Computed values

crystal & symmetry & system & method & remark & volume per atom [Å³ per atom] & measured \\
\hline
B$_{4}$N$_{3}$P & P-6m2 & - & GFN1-xTB (tight binding) & doubtful: it relaxed to a cell whose proportions differ from the given one's by over 8% & 10.5 & - \\
PbZrO3 & Amm2 & +1% biaxial strain in the (010) plane & DFT-LDA & - & 14.2 & unstrained PbZrO3 (Amm2): volume = 14.36 Å³/atom (diffraction) \\
Mn$_{3}$C (trimanganese carbide) & Cmcm & under 6 GPa & PET-MAD-S 1.6 (machine-learned potential) & - & 8.8 & - \\
CuRh$_{2}$N$_{2}$Cl$_{2}$ & R3m & (11-20) plane strained biaxially by +1.5% & GGA-PBEsol & - & 13.9 & - \\